Simulation summary

At the PBEsol level, TiCrNiAl (space group F-43m) (-1.2% uniaxial strain parallel to [001]) (remark: without LO-TO splitting) shows an ω_max(Γ) of 338 cm-1. According to LDA, Cd₂ZnSeTe₂ (space group I-4m2) (+2.4% shear, axes [001] and [100]) (remark: without LO-TO splitting) has an ω_max(Γ) of 191 cm-1. According to r2SCAN, β-magnesium silicide (+2% isotropic strain within the (111) plane) (remark: without LO-TO splitting) has an ω_max(Γ) of 290 cm-1. In experiments on unstrained Mg2Si (Fm-3m), the highest zone-centre phonon is 266.9 cm⁻¹ (300 K, infrared-active TO mode). At the PBEsol level, Pb₃SnTe₄ (space group R-3m) (remark: without LO-TO splitting) shows an ω_max(Γ) of 127 cm-1. In experiments on Sn0.25Pb0.75Te (alloy, Fm-3m), the highest zone-centre phonon is 35.7 cm⁻¹ (film, 300 K, infrared reflectivity).